First-principles data

SnGeSe2, sheet by PBE => unit-cell edge length a 4.106 Å, unit-cell edge length b 4.430 Å, mean nearest-neighbor separation 2.625 Å, vertical distance between the top and bottom atoms 2.692 Å
HFeO2 (space group C2/c) by LDA => total magnetic moment per atom 0.00 Bohr magnetons per atom
LaGaIn2O6 (space group R3) by PBE => electron effective mass 0.25 m0
α-Cr2O3, +1.5% uniaxial strain along [11-20] by PBEsol => total magnetic moment per atom 0.00 Bohr magnetons per atom
CsMgBr3 (space group P63/mmc), on the lattice of CsCdBr3 by PBEsol (remark: without LO-TO splitting) => highest optical phonon frequency at Γ 308 1/cm
CaPbH4 (space group P-6m2) by LDA => unit-cell edge length a 3.839 Å, c-axis lattice parameter 5.117 Å, density ρ 6.389 g/cc, mean nearest-neighbor separation 2.273 Å
ScInAl2As4 (space group P4/mmm) by CHGNet 0.3.0 (machine-learned potential) => atomic volume 21.2 Å³/atom
rutile (TiO2) by r2SCAN => min. optical phonon freq. at Γ (imag. as negative) 77.29 1/cm, average high-frequency dielectric constant 6.997, orientationally averaged refractive index in the long-wavelength limit 2.645 [experimental value: electronic permittivity 7.37 (rutile, weighted mean over directions), refractive index 2.6 (rutile, single crystal, at 1000 nm)]
TiCo2PtSi4 (space group Pm), -3% uniaxial strain along [100], other dimensions held by PBE => mean nearest-neighbor separation 2.331 Å, shortest Pt–neighbor distance in the first coordination shell 2.424 Å, d_max from Pt to its first coordination shell 2.889 Å
BaSr2Ti3O9 (space group P-3m1) by MACE-MPA-0+D3(BJ) (machine-learned potential) => bulk elastic modulus 180 GPa
GaN, +2% biaxial strain in the (0001) plane, other dimensions held by PBE => electron effective mass 0.14 m0 [experimental value: unstrained GaN (wurtzite, P63mc): electron mass 0.2 m_e]
ZnO, +1.5% biaxial strain in the (0001) plane by WC => calculated energy gap 0.93 eV [experimental value: unstrained ZnO (P63mc): band gap 3.4 eV (298 K)]
vacancy-ordered double perovskite Rb2TeCl6 (space group Fm-3m) by PBEsol (remark: without LO-TO splitting) => highest optical phonon frequency at Γ 289 1/cm [experimental value: highest zone-centre phonon 300 cm⁻¹ (powder, Raman)]
TiCrO3 (space group R32), +3% biaxial strain in the (0001) plane by PBE => relative change in the (0001) interplanar spacing -2.897 %
ordered Zr0.5Ti0.5TaSi2 (space group Pmm2) by PBEsol => calculated energy gap 0.00 eV
Li4InH4 (space group I4/m) by optB88-vdW => N(E) within ~0.2 eV of E_F 0.101 states/eV per atom
GaIn5N6 (space group P3m1), -2.4% uniaxial strain along [0001] by PBEsol => atomic volume 14.7 Å³/atom
Co7Ge4 (space group P-6m2), +0.5% biaxial strain in the (0001) plane by LDA => total magnetic moment per atom 0.18 Bohr magnetons per atom
SnBr4 (space group P21/c), +1.5% shear strain between [010] and [001] by rev-vdW-DF2 => electron effective mass 0.62 m0
HfZr2TaMo2 (space group Imm2) by SevenNet-l3i5 (machine-learned potential) => ΔE_f 0.10 eV atom⁻¹
SrSnBr4 (space group P4/nmm), at 2 GPa by optB88-vdW => directionally averaged hole effective mass (harmonic mean) 0.926 m0
inverse spinel MgGa2O4 (space group Imma), -0.8% uniaxial strain along [010] by PBE (remark: doubtful) => directionally averaged hole effective mass (harmonic mean) 0.860 m0
Fe2Ru3Ni3 (space group Pmmm) by PBEsol => total magnetic moment per atom 0.77 Bohr magnetons per atom
TiCoPd3Si10 (space group R3m) by PET-OMat-S (machine-learned potential) => atomic volume 15.6 Å³/atom